First-principles data

| compound | symmetry | system | functional | remark | result | measured |
|---|---|---|---|---|---|---|
| Cl₄GeNa₂ | Cmmm | - | DFT (LDA) | - | volume per atom 23.0 Å³/atom | - |
| palladium diphosphide | C2/c | - | DFT-PBEsol | - | bulk modulus K 123 GPa | - |
| Al₂InP₃ | P3m1 | P = 1 GPa | DFT-HSE06 | - | computed band gap 1.93 eV | - |
| TaNiCo3Cu | R3m | - | r2SCAN+rVV10 | - | volume per atom 11.9 Å³/atom | - |
| Al₃CoTa₂ | R3̄m | - | SevenNet-l3i5 (machine-learned potential) | without LO-TO splitting | maximum zone-center phonon frequency (no LO-TO splitting) 592 cm-1 | - |
| Ru₃V₂Zn | P4/mmm | - | HSE12 | - | c44 132.9 GPa; VRH Poisson's ratio 0.271; longitudinal sound velocity vl (polycrystalline) 6.650 km/s; transverse sound velocity vt of the polycrystalline aggregate 3.728 km/s; θD from elastic constants 522.5 K | - |
| RhV | Cmcm | - | DFT-r2SCAN | - | mean density of states in a window of roughly ±0.4 eV centred on EF 0.875 states/eV per atom | - |
| F₆PbTi | Fm3̄m | uniaxial strain ∥ [001]: -3% | LAK | - | computed band gap 4.21 eV | - |
| IrPdSi₂ | Pmc2₁ | - | DFT-PBEsol | - | bulk modulus K 199 GPa | - |
| PdO2 | R-3m | on the lattice of NiO2 | HSE06+D3 | without LO-TO splitting | maximum zone-center phonon frequency (no LO-TO splitting) 697 cm-1 | - |
| BaNa₄Sb₂ | R3̄m | - | DFT-r2SCAN | - | static dielectric constant ε0 17.9 | - |
| CIrPdY₂ | P4/mmm | - | PET-OMat-S (machine-learned potential) | - | volume per atom 19.1 Å³/atom | - |
| PdS₈SrV₂ | P3̄ | - | DFT-PBEsol | - | frequency of the lowest Γ-point optical mode (negative values denote imaginary frequencies) 49.02 cm-1 | - |
| C₆NbTi₅ | P3̄m1 | - | PET-MAD-S 1.6 (machine-learned potential) | - | enthalpy of formation -1.00 eV per atom | - |
| AgGa₂Zr | P4/mmm | +3% equibiaxial strain in (001), other strain components zero | DFT-r2SCAN | - | mean density of states in a window of roughly ±0.2 eV centred on EF 0.342 states/eV per atom; average Fermi velocity 6.660 10⁵ m/s; strain energy Es 22.98 meV/atom; mean in-plane stress σ∥ (positive = tensile) 6.412 GPa | - |
| Br₄I₂Rb₂V | C2/m | - | PET-OMat-S (machine-learned potential) | - | volume per atom 37.5 Å³/atom | - |
| YScN2 | R3m | - | DFT-PBEsol | - | computed band gap 0.00 eV | - |
| AgMnInTe3 | P1 | +3% biaxial strain in the (100) plane, other dimensions held | DFT-r2SCAN | - | highest phonon frequency at q = 0 for the cell used in the calculation 176.5 cm-1; max. atomic spin moment ms 4.534 Bohr magnetons; strain energy Es 15.68 meV/atom; mean in-plane stress σ∥ (positive = tensile) 2.362 GPa | - |
| InLaScZn | F4̄3m | - | MS-PBEl | - | enthalpy of formation -0.40 eV per atom | - |
| NbSe₆Ti₂ | R3̄ | - | HSE12s | - | computed band gap 0.00 eV | - |
| PbSSe₂TeZn₃ | Cm | - | TPSSh | - | computed band gap 1.74 eV | - |
| sphalerite (zinc monosulfide) | - | +2% equibiaxial strain in (110), other strain components zero | PET-MAD-S 1.6 (machine-learned potential) | - | strain energy Es 8.371 meV/atom; mean in-plane stress σ∥ (positive = tensile) 3.279 GPa | - |
| CaCd₂Rb₂Te₄ | C2/m | constrained to the Cs₂CaCd₂Te₄ lattice | DD-PBE0 | - | computed Eg (direct) 2.457 eV | - |
| wurtzite AlAs | P63mc | - | GFN1-xTB (tight binding) | - | relative energy vs. the sphalerite-type polymorph -0.11 meV/atom | - |
| TaAu2Al | P63/mmc | - | EAM (force field) | doubtful: it relaxed to a cell whose proportions differ from the given one's by over 8%; without LO-TO splitting | maximum zone-center phonon frequency (no LO-TO splitting) 254 cm-1 | - |
| rocksalt lead monotelluride | - | uniaxial strain ∥ [111]: +2.4% | DFT-HSE06 | without LO-TO splitting | maximum zone-center phonon frequency (no LO-TO splitting) 23 cm-1 | unstrained PbTe (rocksalt, Fm-3m): highest zone-centre phonon 25.81 cm⁻¹ (single crystal, 100 K, inelastic neutron scattering) |
| AgBaP₃Si₂ | P2₁/m | - | HSEsol | - | computed Eg (direct) 2.267 eV | - |
| Al₂As₃Ga | P6₃mc | - | r2SCAN0 | - | volume per atom 22.4 Å³/atom | - |
| W₅Y | P2/m | - | GAM | - | mean density of states in a window of roughly ±0.4 eV centred on EF 0.733 states/eV per atom | - |
| Sn3GeS2Se6 | P3m1 | +1.6% biaxial strain in the (0001) plane | TM | - | computed band gap 0.26 eV | - |
| ClCsF₂ | C2/m | - | PET-MAD-S 1.6+D3(BJ) (machine-learned potential) | - | bulk modulus K 14 GPa | - |
| AlHfIrRu | F4̄3m | - | vdW-DF2 | without LO-TO splitting | maximum zone-center phonon frequency (no LO-TO splitting) 242 cm-1 | - |